First-principles data

GGA-PBEsol gives TiCuRbN₂ (P4̄m2) (+0.75% uniaxial deformation along [001]) an energy difference ΔE with respect to the unstrained lattice of 0.235 meV per atom.

GGA-PBEsol predicts that SiGeO4 (Cmmm) has a formation energy per atom of -2.22 eV/atom.

r²SCAN0 gives TiMg₂GeO₆ (R3) a theoretical lowest direct bandgap of 6.332 eV.

r2SCAN meta-GGA gives Ca (Im-3m) a volume per atom of 43.7 A^3/atom. When Ca (Fm-3m) is measured, the volume is 43.63 Å³/atom (299 K, diffraction).

GFN1-xTB (tight binding) gives Ge5SiC2 (R3m) a volume per atom of 18.2 A^3/atom.

GGA-PBE predicts that Li2VO3 (Cc) (spins alternating (001) planes) (remark: doubtful: the gap is so narrow that the bands may be crossed or inverted) has a theoretical bandgap energy of 0.11 eV.

GGA-PBE gives BiAgF₄ (R3̄m) a volume per atom of 16.4 A^3/atom.

GGA-PBE gives CoRu (Pm-3m) a formation energy per atom of 0.34 eV/atom.

GGA-PBEsol predicts that TiPtSi2 (Pmn21) has a theoretical density of 8.765 g/cc, an average nearest-neighbor distance of 2.542 Å, a cell length a of 4.023 Å, a unit cell dimension b of 5.560 Å, a length of lattice vector c of 5.067 Å and a mean distance d_avg of the 16 nearest atoms from the Ti site of 2.974 Å.

PET-OMAD-S (machine-learned potential) predicts that SnSi₇C₈ (P3m1) has a volume per atom of 11.0 A^3/atom.

LAK predicts that Ga₂BaH₂ (P3̄m1) (remark: doubtful: it includes the strain energy of another functional's geometry) has a formation energy per atom of -0.54 eV/atom.

PBE+D3(BJ) gives CrWS₂Se₂ (P3m1) ((0001) in-plane biaxial strain of -3%, no out-of-plane cell relaxation) (remark: without LO-TO splitting) a top zone-centre optical mode of 482 cm^-1.

GGA-PBEsol gives Cd4Si3GeN8 (P1) a directionally averaged hole effective mass (harmonic mean) of 1.053 m₀.

SevenNet-l3i5 (machine-learned potential) gives Cd₄YAsO₄ (P4/mmm) a formation energy per atom of -1.26 eV/atom.

r2SCAN meta-GGA gives Hf2W3N5 (R-3m) (remark: doubtful) a density of states within about 0.2 eV of the Fermi energy of 0.473 states/eV per atom.

GGA-PBE predicts that InGa2Al2Sb5 (Cm) has a formation energy per atom of -0.15 eV/atom.

r2SCAN meta-GGA gives Pt₃Li (Pm3̄m) a volume per atom of 14.3 A^3/atom.

optB88-vdW gives wurtzite SiGe (P63mc) (remark: doubtful: it includes the strain energy of another functional's geometry) a formation energy per atom of 0.07 eV/atom.

GGA-PBE gives rock-salt GeSe a volume per atom of 22.7 A^3/atom. In the lab, GeSe (Pnma) shows a volume of 22.91 Å³/atom (diffraction).

DFT-LDA predicts that Al₄P₂AsSb (Pmm2) (under biaxial strain of -3% in the (010) plane) has a volume per atom of 21.6 A^3/atom.

r2SCAN meta-GGA predicts that AlSb (P4/mmm) (remark: doubtful) has a density of states within about 0.2 eV of the Fermi energy of 0.443 states/eV per atom and an avg. Fermi velocity vF of 9.888 10⁵ m/s.

HSE06@PBE gives SiO₂ (Pna2₁) (+3.6% uniaxial deformation along [010], cell otherwise fixed) a theoretical lowest direct bandgap of 7.445 eV. In the lab, unstrained SiO2 (P42/mnm) shows an optical gap of 8.75 eV (single crystal, 290 K, optical absorption threshold).

DFT-LDA predicts that CuW (Pmma) (in the WIr lattice) has a theoretical bandgap energy of 0.00 eV.

PET-MAD-S 1.6 (machine-learned potential) predicts that AgS (F4̄3m) has a Hill shear modulus of 6.95 GPa, a Hill-averaged Young's modulus of 20.17 GPa, a stiffness matrix element C11 of 71.87 GPa, a stiffness matrix element C12 of 67.33 GPa, a stiffness matrix element C44 of 14.04 GPa and a Poisson's ratio (Voigt–Reuss–Hill average) of 0.451.

GGA-PBE gives a two-dimensional structure of C a work function of 4.25 eV.

rev-vdW-DF2 gives Mo₃WTe₈ (Imm2) (-1.5% uniaxial deformation along [100]) a volume per atom of 25.1 A^3/atom.

r²SCAN+D3(BJ)+SOC gives Nb₂ZrSnS₈ (P3m1) ((0001) in-plane biaxial strain of +1.6%, no out-of-plane cell relaxation) a density of states within about 0.4 eV of the Fermi energy of 0.356 states/eV per atom.

GGA-PBE predicts that Sn₂GeSi₃N₈ (Pm) (-2.4% uniaxial deformation along [001]) has a cell length a of 8.140 Å, a unit cell dimension b of 3.120 Å, a length of lattice vector c of 7.979 Å, a theoretical density of 4.688 g/cc, an average nearest-neighbor distance of 1.801 Å and a minimum distance from Sn to its nearest neighbors of 1.997 Å.

GGA-PBE predicts that WHfSe₄ (Pc) has a density of states within about 0.4 eV of the Fermi energy of 0.500 states/eV per atom.

GGA-PBE gives Zn₅CuO₆ (P3m1) (remark: doubtful) a density of states within about 0.4 eV of the Fermi energy of 0.244 states/eV per atom, a spin polarization near EF of -34.37 % and a max. atomic spin moment ms of 0.333 Bohr magnetons.

GGA-PBE gives GeSi2O6 (C222) a volume per atom of 14.9 A^3/atom.

PET-OMat-S (machine-learned potential) predicts that Ta2In3 (P4/m) has a stiffness matrix element C44 of 50.26 GPa.